DFT results

When Sr4As2ClBr [P-1] (at 3 GPa) is calculated with PET-MAD-S 1.6 (machine-learned potential), the average volume per atom is 29.2 A^3/atom.
When intermetallic Al2Ni [#62] is calculated with MACE-MPA-0 (machine-learned potential), the average volume per atom is 13.4 A^3/atom.
When Pb3 S4 Se2 Sn3 [#156] (-2% uniaxial strain along [11-20]) is calculated with hybrid DFT (HSE06) (remark: doubtful: the cells may differ in a second way, such as a distortion that only some of them made, so their differences needn't come from the stated change), the average volume per atom is 26.7 A^3/atom.
We ran DFT (r2SCAN) on intermetallic Pd3Co2 [#65] (spins parallel) and found that its average volume per atom is 13.5 A^3/atom.
We ran r²SCAN+rVV10 on 2H-MoS2 (at 2 GPa) and found that its average volume per atom is 17.4 A^3/atom. In the lab, MoS2 (P63/mmc) at ambient pressure shows a volume of 17.73 Å³/atom (diffraction).
We ran DFT (r2SCAN) on RhGe2 (rhodium germanide) [#225] and found that its average volume per atom is 17.0 A^3/atom.
We ran HISS on MnF2 (manganese fluoride) [#139] and found that its average volume per atom is 11.5 A^3/atom. Measurements on MnF2 (P42/mnm) find a volume of 13.10 Å³/atom (diffraction).
When Cl2 O2 Se1 [#43] (at 4 GPa) is calculated with r²SCAN+D3(BJ), the average volume per atom is 18.5 A^3/atom.
We ran DFT (r2SCAN) on Ba3Cu4Sb4 (barium copper antimonide) [#12] and found that its average volume per atom is 26.8 A^3/atom.
When C4H16Cl4FeN2 [#14] (at 0.5 GPa) is calculated with rVV10, the average volume per atom is 10.7 A^3/atom. Experimentally, C4H16Cl4FeN2 (P21/c) at ambient pressure has a volume of 11.92 Å³/atom (173 K, diffraction).
When intermetallic VCo3Pd2 [#12] is calculated with DFT (PBEsol) (remark: doubtful), the average volume per atom is 12.1 A^3/atom.
We ran DFT (r2SCAN) on Mg3Hg2SeTe4 [R3m] (+2% biaxial strain in the (0001) plane) and found that its average volume per atom is 33.7 A^3/atom.
When Ir3Se2Te4 [C2/m] (+1.5% uniaxial strain along [100]) is calculated with PET-OMat-S (machine-learned potential), the average volume per atom is 23.1 A^3/atom.
When Ti3S [P6322] is calculated with mBEEF, the average volume per atom is 16.8 A^3/atom.
We ran DFT (r2SCAN) on Ge1 Ru3 Si2 Zr3 [#189] (P-62m order with 42% unlike pairs) and found that its average volume per atom is 16.1 A^3/atom.
We ran MACE-MPA-0 (machine-learned potential) on Nb3TaO8 [Pmmm] and found that its average volume per atom is 12.2 A^3/atom.
When Ag6 Ge2 O7 [#4] is calculated with DFT (r2SCAN), the average volume per atom is 14.5 A^3/atom. In the lab, it shows a volume of 14.50 Å³/atom (diffraction).
We ran r²SCAN+D3(BJ) on Se1 Te1 Zr1 [#156] and found that its average volume per atom is 28.2 A^3/atom.
When As1 B1 Hf1 Ti1 [#186] is calculated with revTPSS, the average volume per atom is 15.2 A^3/atom.
When Mg2HgBN3 [I4/mmm] is calculated with DFT (PBEsol), the average volume per atom is 12.0 A^3/atom.
When intermetallic CoNi2Ag3Pt6 [#6] is calculated with DFT (PBEsol), the average volume per atom is 14.5 A^3/atom.
We ran DFT (PBEsol) on intermetallic Ti4Mo3 [#8] (+2% biaxial strain in the (010) plane) and found that its average volume per atom is 16.1 A^3/atom.
We ran DFT (PBEsol) on Ba2 Se1 Te1 [#123] and found that its average volume per atom is 33.2 A^3/atom.
When intermetallic Fe3Al2 [#43] (-1.6% biaxial strain in the (010) plane) is calculated with DFT (PBEsol), the average volume per atom is 11.8 A^3/atom.